Formula & Space group & System & experimental value & Functional & Remark & Result \\
\hline
NiPdAl4O8 & #216 & - & - & PET-OMat-S (machine-learned potential) & - & G_Hill 31.88 GPa; Hill-averaged Young's modulus 90.30 GPa; maximum phonon frequency at Γ (simulation cell) 739.1 cm⁻¹; mixing energy relative to NiAl2O4 and PdAl2O4 in the Fd-3m structure 19.65 meV atom⁻¹; isotropic Poisson ratio (VRH) 0.416 \\
RbAuI3(010) surface & #12 & 11.8 Å film & - & r2SCAN & - & VBM depth below vacuum 6.15 eV \\
NbW2Si6 & C2/m & - & - & rSCAN & doubtful: it includes the strain energy of another functional's geometry & E_f -0.34 eV per atom \\
ScIn3C3 & P-6m2 & - & - & PBEsol & - & elastic stiffness constant C33 119.2 GPa; elastic stiffness constant C44 14.66 GPa; isotropic Poisson ratio (VRH) 0.385; longitudinal sound velocity vl (polycrystalline) 4.643 km/s; shear sound speed (polycrystalline) 2.006 km/s; Debye temperature ΘD from the average sound velocity 259.9 K \\
Si & #63 & - & Si (Fd-3m): volume = 20.02 Å³/atom (300 K, diffraction) & optB88-vdW & - & average volume per atom 20.4 A^3/atom \\
Re2B(101) surface & #140 & 3.5 Å film & - & PET-OMAD-S (machine-learned potential) & - & surface formation energy 3.37 J m⁻² \\
CsInF3 & #225 & - & - & PBE & doubtful: it includes the strain energy of another functional's geometry & E_f -2.46 eV per atom \\
Ni2AuAg(010) surface & #12 & 4.2 Å film & - & PBE & - & near-Fermi-level density of states (DOS, window half-width ≈ 0.2 eV) 1.036 states/eV per atom; spin polarization near the Fermi level -64.58 %; largest atomic spin magnetic moment 0.736 μB \\
Mo2SSe3 & #164 & S_Mo⁰ center (next to 3 S and 3 Se), 36-atom cell & - & optB88-vdW & - & computed E_gap (HOMO-LUMO) 0.000 eV \\
In5GaTe3Se3 & #8 & - & - & PBE0@PBE & - & computed energy gap 1.62 eV \\
TiSnTaS6 & #156 & V_S⁰ center (site 3 of 6), 36-atom cell, from the pure elements & - & SCAN & doubtful: it includes the strain energy of another functional's geometry & E_form 2.70 eV \\
InGaZnO4 & R3m & (11-20) surface, 5.0 Å film & - & revPBE+D3(BJ) & - & VBM depth below vacuum 5.70 eV \\
Mg2AgCuAs2(001) surface & #115 & 19.9 Å film & - & PBE & - & computed energy gap 0.00 eV \\
ZnCd2WN4 & #7 & - & - & PBE & doubtful: it includes the strain energy of another functional's geometry & E_f -0.05 eV per atom \\
Sc3GaN4 & #123 & - & - & HSE03 & - & computed widest gap in the density of states around EF 1.085 eV; computed E_gap (HOMO-LUMO) 1.085 eV \\
W2Re2S4Te3Se & #6 & - & - & r²SCAN+rVV10 & - & near-Fermi-level density of states (DOS, window half-width ≈ 0.4 eV) 0.376 states/eV per atom; spin polarization near the Fermi level 7.17 %; largest atomic spin magnetic moment 0.518 μB \\
Mg3ZnSe4 & #221 & - & - & PBE & - & average volume per atom 20.5 A^3/atom \\
Pt3In5Al & #156 & V_Al⁰ center, 36-atom cell, from the pure elements & - & PBE & doubtful: it includes the strain energy of another functional's geometry & E_form 1.69 eV \\
Co2GeSi(100) surface & #4 & 9.1 Å film & - & PET-OMat-S (machine-learned potential) & - & surface formation energy 1.41 J m⁻² \\
MnPS3 & C2/m & sheet, 1 layer & - & LDA & not the ground state & largest atomic spin magnetic moment 4.035 μB \\
Sn2Si4C5Ge & #6 & In_Sn center (4-fold site), 1 in 4 & - & r2SCAN & - & a 4.617 Å; cell length b 3.179 Å; unit-cell parameter c 10.81 Å; average distance from the dopant site to its 2 nearest neighbors 2.355 Å; ΔV_atom/V_atom -0.166 % \\
β-brass (CuZn) & Pm-3m & (110) surface, 14.7 Å film & - & PBE & - & surface formation energy 1.11 J m⁻² \\
α-GeTe(11-20) surface & - & 16.9 Å film & - & LDA & doubtful: it includes the strain energy of another functional's geometry & surface formation energy 0.49 J m⁻² \\
LiAgTa2Te6 & C2/m & neutral Te vacancy (next to 2 Ag, 3 Ta and 7 Te), 30-atom cell & - & PBEsol & - & near-Fermi-level density of states (DOS, window half-width ≈ 0.4 eV) 0.325 states/eV per atom \\